Computed values

| Formula | Symmetry | System | Method | Remark | Theoretical band gap [eV] | experimental value |
|---|---|---|---|---|---|---|
| orthorhombic vanadium monoselenide | #62 | - | LDA (VWN) | - | 0.00 | - |
| GaAl2P3 | I-4m2 | at 1 GPa | PBE0 | - | 2.89 | - |
| monoclinic HfZrS₄ | #10 | - | HSE06+D3 | - | 1.80 | - |
| LiFeSn2O6 | R3 | - | r2SCAN0 | not the ground state | 5.06 | - |
| tetragonal Ti₄TaRh₃ | #123 | using the Ti₄TaCu₃ cell parameters | r2SCAN+rVV10 | - | 0.00 | - |
| Cd4SSeTe2 | R3m | +0.5% biaxial strain in the (0001) plane | DFT (LDA) | - | 0.00 | - |
| CuCdGaS3 | Cm | -3% biaxial strain in the (001) plane | WC | - | 0.21 | - |
| rhombohedral FrRb₂Ag₃Bi₂ | #166 | - | DFT-HSE06 | - | 1.40 | - |
| LaPdGe2Si | I4mm | -1% biaxial strain in the (100) plane | DFT-HSE06 | - | 0.00 | - |
| SrRh2B2N | I4/mmm | - | HSEsol | - | 0.00 | - |
| Mg3CdO4 | P4/mmm | on the lattice of Mg3ZnO4 | DFT-r2SCAN | - | 2.34 | - |
| cubic SrTeF₆ | #225 | - | DFT-HSE06 | - | 5.69 | - |
| delafossite LaCuO₂ | #166 | - | DFT-HSE06 | - | 3.91 | - |
| monoclinic Cd₂Zn₃O₅ | #8 | - | DD-RSH-CAM | - | 2.45 | Cd0.4Zn0.6O (alloy, wurtzite, P63mc): optical gap 2.95 eV (direct, electrodeposited polycrystalline film, optical transmission) |
| tetragonal zinc silicate | #121 | -0.5% strain applied along the [001] axis | PBE0 | - | 5.31 | unstrained Zn2SiO4 (willemite, R-3): band gap 5.4 eV |
| trigonal HfSn₃S₈ | #164 | - | HSE06+D3(BJ) | - | 1.58 | - |
| tetragonal NbAu | #123 | - | DFT (LDA) | - | 0.00 | - |
| rhombohedral Sc₂SnSb | #166 | - | HISS | - | 0.00 | - |
| monoclinic Fr₂Rb₄IBr₅ | #12 | - | r2SCAN+SOC | - | 4.01 | - |
| Hf2PtS6 | P-3m1 | -2% uniaxial strain along [11-20] | GLLB-SC | - | 1.58 | - |
| B3PAsSb | P3m1 | - | r2SCAN0 | - | 1.86 | - |
| orthorhombic Al₄ZrSiO₁₀ | #38 | - | DFT-HSE06 | - | 6.29 | - |
| rhombohedral ScIn₃GaN₅ | #160 | - | LAK | - | 1.00 | - |
| LaY2Sn | P4mm | - | DFT-HSE06 | - | 0.00 | - |
| trigonal In₂GaTe₃ | #164 | -2% biaxial strain parallel to (0001) | DFT-r2SCAN | - | 0.00 | - |
| rhombohedral Na₂PtI₆ | #148 | - | HSE06+D3(BJ) | - | 1.62 | - |
| LiScAlBiO6 | R3 | - | QSGW | - | 3.96 | - |
| Ta3Tl | P4/mmm | - | HISS | - | 0.00 | - |
| tetragonal Ti₃Pt₂Si | #123 | - | DFT-PBEsol | - | 0.00 | - |
| A15 Nb₃In | - | +1% biaxial strain parallel to (110) | BLYP | - | 0.00 | unstrained Nb3In (Pm-3n): band gap 0 eV (a metal, no gap) |
| rhombohedral Hf₂Ta₃Rh | #166 | - | LAK | - | 0.00 | - |
| rhombohedral GaAl₂B₂N₅ | #160 | - | DFT-r2SCAN | - | 3.25 | - |